CaHgO₂ [P6₃/mmc] was studied in rVV10, where its volume equals 17.8 Å³ per atom.

In₇N₃Sb₄ [R3] (at 2 GPa) was studied in DFT (r2SCAN), where its volume equals 24.0 Å³ per atom.

Ag₃H₂F [Immm] (at 1.5 GPa) was studied in PBEsol+D3(BJ), where its density of states within about 0.2 eV of the Fermi energy equals 0.089 states/eV per atom.

Mg2Zn2Se3Te [Cm] was studied in DFT (LDA) (remark: doubtful: it includes the strain energy of another functional's geometry), where its ΔEf equals -0.83 eV per atom.

Ti₃Pt₂Ga [P4/mmm] was studied in optB88-vdW, where its ΔEf equals -0.77 eV per atom.

Measurements on unstrained ZnO (rock salt, Fm-3m) find a density of 6.91 g/cm³. rocksalt ZnO [Fm-3m] (+1.5% biaxial strain in the (110) plane) was studied in DFT (r2SCAN), where its density ρ equals 6.787 g/cc, its average nearest-neighbor distance equals 2.142 angstrom, its shortest bond length from O to its first coordination sphere equals 2.142 angstrom, its distance from O to its farthest first-shell neighbor equals 2.171 angstrom and its lattice strain perpendicular to the (110) planes equals -1.294 %.

NbTaSi₂C₄ [P3m1] was studied in DFT (r2SCAN), where its density of states within about 0.2 eV of the Fermi energy equals 0.348 states/eV per atom.

Within DFT-PBEsol, W₂IrPt [Pmmm] is found to have a density of states within about 0.2 eV of the Fermi energy of 0.564 states/eV per atom, an average vF of 4.796 10⁵ m/s, an isotropic shear modulus μ (Hill approximation) of 192.4 GPa, a Young's modulus E in the Hill approximation of 486.1 GPa, a direction-averaged Drude plasma frequency of 5.826 eV and a direction-averaged ρλ of 9.539 10⁻¹⁶ Ω m².

Y2IrAgC [P4/mmm] was studied in PET-OMat-S (machine-learned potential) (remark: without LO-TO splitting), where its maximum zone-center phonon frequency (no LO-TO splitting) equals 836 cm^-1.

In₄AlAs₂Sb₃ [Cm] was studied in hybrid DFT (HSE06), where its calculated energy band gap equals 0.48 eV.

As measured, unstrained AgInO2 (3-layer polytype, R-3m) has a highest zone-centre phonon of 614 cm⁻¹ (powder, Raman). Within hybrid DFT (HSE06), delafossite AgInO₂ [R-3m] (+2.4% uniaxial strain along [1-100]) (remark: without LO-TO splitting) is found to have a maximum zone-center phonon frequency (no LO-TO splitting) of 611 cm^-1.

Within DFT-PBEsol, ScZrRu₂ [Fm-3m] is found to have an electron-phonon resistivity at 300 K of 4.2 μΩ·cm.